Computed values

formula; space group; case; method; remark; atomic volume [Å3/atom]; experiment
monoclinic Ca2LaAuTe4; No. 10; -; PET-OMat-S (machine-learned potential); -; 32; -
triclinic Sn2VTe4; No. 2; -; PET-OMat-S (machine-learned potential); -; 30; -
rhombohedral SrPtSb2O6; No. 146; -; PET-OMat-S (machine-learned potential); doubtful: it relaxed to a cell whose proportions differ from the given one's by over 8%; 18; -
EuAuP; I-4m2; -; DFT-r2SCAN; -; 22; EuAuP (P63/mmc): volume 22.17 Å³/atom (diffraction)
orthorhombic ordered Cs0.5K0.25Rb0.25Mg0.5Cd0.5Sb; No. 42; +1.2% uniaxial strain along [100]; DFT-r2SCAN; -; 36; -
monoclinic ZrSnTeS2Se; No. 8; -; rVV10; -; 27; -
CaNiGa6; P4/mmm; -; DFT-PBEsol; -; 17; -
rhombohedral RbYO2; No. 166; -; SevenNet-0 (machine-learned potential); -; 18; -